## chalcopyrite CuBSe2 (space group I-42d, #122), +1.5% axial strain in the [110] direction
DFT (PBEsol) results
lowest Γ-point phonon frequency excluding acoustic modes (imaginary reported as negative): 72.96 cm⁻¹

## RuNb3CN2 (space group Imm2, #44)
DFT (PBEsol) results
lowest Γ-point phonon frequency excluding acoustic modes (imaginary reported as negative): 44.07 cm⁻¹

## CaF2-type NiSi2, +3% axial strain in the [110] direction
DFT (PBEsol) results
lowest Γ-point phonon frequency excluding acoustic modes (imaginary reported as negative): 290.4 cm⁻¹
electron-phonon coupling strength λ: 0.275
conduction-electron mean free path at 300 K: 13.28 nm

## AlPt2 (space group Cmc2_1, #36)
HSE06 hybrid DFT results
lowest Γ-point phonon frequency excluding acoustic modes (imaginary reported as negative): 32.88 cm⁻¹

## Cu2BeCl4 (space group I-42m, #121), P = 4 GPa
GFN1-xTB (tight binding) results
lowest Γ-point phonon frequency excluding acoustic modes (imaginary reported as negative): 59.21 cm⁻¹

## Hf4AsN2S (space group P-6m2)
DFT (PBEsol) results
lowest Γ-point phonon frequency excluding acoustic modes (imaginary reported as negative): 79.79 cm⁻¹
ab-plane electron-phonon resistivity at 300 K: 24.13 μΩ-cm
c-axis ρe-ph at 300 K: 41.18 μΩ-cm
electron-phonon coupling strength λ: 0.578
conduction-electron mean free path at 300 K: 5.542 nm

## HgGeCl6 (space group R-3, #148)
r2SCAN meta-GGA results
lowest Γ-point phonon frequency excluding acoustic modes (imaginary reported as negative): 41.50 cm⁻¹
average high-frequency dielectric constant: 4.570
n∞ (orientational average): 2.138

## Ga2In5P5As2 (space group R3m, #160), P = 1 GPa
r2SCAN meta-GGA results
lowest Γ-point phonon frequency excluding acoustic modes (imaginary reported as negative): 30.78 cm⁻¹

## Au2ZnGa2 (space group P-3m1)
HSE06 hybrid DFT results
lowest Γ-point phonon frequency excluding acoustic modes (imaginary reported as negative): 49.00 cm⁻¹

## Ru2PdSi2 (space group P4/mbm)
SevenNet-0 (machine-learned potential) results
lowest Γ-point phonon frequency excluding acoustic modes (imaginary reported as negative): 59.59 cm⁻¹

## HfSH2 (space group Pmn2_1, #31), fixed HfSeH2 cell
r2SCAN meta-GGA results
lowest Γ-point phonon frequency excluding acoustic modes (imaginary reported as negative): 62.87 cm⁻¹

## In4As3Sb (space group R3m, #160), under biaxial strain of -1% in the (0001) plane
DFT (PBEsol) results
lowest Γ-point phonon frequency excluding acoustic modes (imaginary reported as negative): 28.79 cm⁻¹

## GaAlTe5 (space group I-4, #82)
r2SCAN meta-GGA results
lowest Γ-point phonon frequency excluding acoustic modes (imaginary reported as negative): 69.53 cm⁻¹
average high-frequency dielectric constant: 11.12
n∞ (orientational average): 3.335

## AlPdCaGe (space group R3m, #160)
DFT (PBEsol) results
lowest Γ-point phonon frequency excluding acoustic modes (imaginary reported as negative): 117.3 cm⁻¹
ab-plane electron-phonon resistivity at 300 K: 33.16 μΩ-cm
c-axis ρe-ph at 300 K: 54.50 μΩ-cm
electron-phonon coupling strength λ: 0.712
conduction-electron mean free path at 300 K: 4.084 nm

## SrSnSeO6 (space group P312), on the lattice of SrSnTeO6
DFT (PBEsol) results
lowest Γ-point phonon frequency excluding acoustic modes (imaginary reported as negative): 106.7 cm⁻¹
average high-frequency dielectric constant: 3.758
n∞ (orientational average): 1.939
ne − no: -0.253

## Zn2Hg2MgS5 (space group I-4m2, #119)
r2SCAN meta-GGA results
lowest Γ-point phonon frequency excluding acoustic modes (imaginary reported as negative): 14.19 cm⁻¹

## Ag2MgSiTe4 (space group I-4, #82)
PET-MAD-S 1.6 (machine-learned potential) results
lowest Γ-point phonon frequency excluding acoustic modes (imaginary reported as negative): 30.67 cm⁻¹

## AgRu5MoW (space group Amm2, #38)
SevenNet-0 (machine-learned potential) results
lowest Γ-point phonon frequency excluding acoustic modes (imaginary reported as negative): 39.57 cm⁻¹

## SnAu2BaS2Se2 (space group C2, #5)
r2SCAN meta-GGA results
lowest Γ-point phonon frequency excluding acoustic modes (imaginary reported as negative): 34.40 cm⁻¹

## CaCdCu4O6 (space group Pmm2), +1.5% biaxial strain in the (100) plane
DFT (PBEsol) results
lowest Γ-point phonon frequency excluding acoustic modes (imaginary reported as negative): 73.17 cm⁻¹

## Al2PtMo (space group P4/mmm, #123)
DFT-LDA results
remark: doubtful: differences from other cells or methods may come from unequal k-meshes, smearings or other settings
lowest Γ-point phonon frequency excluding acoustic modes (imaginary reported as negative): 112.7 cm⁻¹

## zircon-type LuPO4 (space group I4_1/amd, #141), P = 8 GPa
DFT (PBEsol) results
lowest Γ-point phonon frequency excluding acoustic modes (imaginary reported as negative): 73.44 cm⁻¹
lattice thermal conductivity at 300 K, averaged over x, y and z: 18.71 W/m-K
phonon thermal conductivity κph in the plane normal to c at 300 K: 17.97 W/m-K
κph ∥ c at 300 K: 20.19 W/m-K
average lattice thermal conductivity of the isotopically pure crystal at 300 K: 18.72 W/m-K
measured: LuPO4 (I41/amd) at ambient pressure: thermal conductivity = 11.97 W/(m K) (polycrystal, 98% dense, 293 K, from thermal diffusivity and specific heat)

## Sr2TiPbO6 (space group Fm-3m)
DFT (PBEsol) results
lowest Γ-point phonon frequency excluding acoustic modes (imaginary reported as negative): -175.6 cm⁻¹
average high-frequency dielectric constant: 5.578
n∞ (orientational average): 2.362
ne − no: 0.000

## Zn4MgSe3Te2 (space group Cm, #8), under biaxial strain of -1% in the (001) plane
r2SCAN meta-GGA results
lowest Γ-point phonon frequency excluding acoustic modes (imaginary reported as negative): 48.99 cm⁻¹
average high-frequency dielectric constant: 6.464
n∞ (orientational average): 2.542